Fe2PdO5 (iron palladium oxide) [#15] by r2SCAN+U → electron effective mass 1.10 electron masses
MgNiCo3O8 [R-3m] by r2SCAN+U → electron mass (in the ab plane) 4.3 m_e
Mn7SiO12 [I41/acd] by r2SCAN+U → formation energy -2.23 eV per atom; vs lab value: formation enthalpy -4261 kJ/mol (braunite, powder, 298.15 K, phase equilibrium with third-law analysis)
Na2LiTlBr4 [Cmcm] by r2SCAN+rVV10 → distance to the next valence band 0.00 eV
DyTaO4 [P2/c] by r2SCAN shifted to the HSE06 gap → refractive index at 589 nm (at 15° from c) 2.02, refractive index at 589 nm (along b) 2.05, refractive index at 589 nm (at 21° from a) 2.14
LiAgMgF4 (lithium silver magnesium fluoride) [#74] by r2SCAN shifted to the HSE06 gap → onset of direct absorption at 1 per μm 4.94 eV, theoretical onset above band gap 0.69 eV, onset of direct absorption at 10 per μm 7.58 eV, direct absorption at 589 nm 0.00 per μm, efficiency of an ideal solar cell 0.5 μm thick by direct absorption 0.0 %
rocksalt PbSe [#225] by hybrid DFT (HSE06) → theoretical band gap 0.72 eV; vs lab value: band gap 0.27 eV (approximate)
Sc5Bi3 [P63/mcm] by DFT (r2SCAN) → states at the Fermi level 0.62 per eV per atom
Rb5Tl3O (rubidium thallium oxide) [#63] by DFT (r2SCAN) → electron effective mass 0.56 electron masses
ordered NbTe0.5S1.5 [#6] by r2SCAN+rVV10 → elastic constant (C11) 156 GPa, elastic constant (C12) 46.0 GPa, elastic constant (C13) 8.5 GPa, elastic constant (C22) 152 GPa, elastic constant (C23) 8.4 GPa, elastic constant (C33) 40.5 GPa
NbW2Se2S4 [R3m] by r2SCAN+rVV10 → states at Fermi level with spin-orbit coupling 0.34 per eV per atom
ZrCoNi4 intermetallic [#216] by DFT (r2SCAN) → permittivity at 633 nm (ε1) -12, permittivity at 633 nm (ε2) 22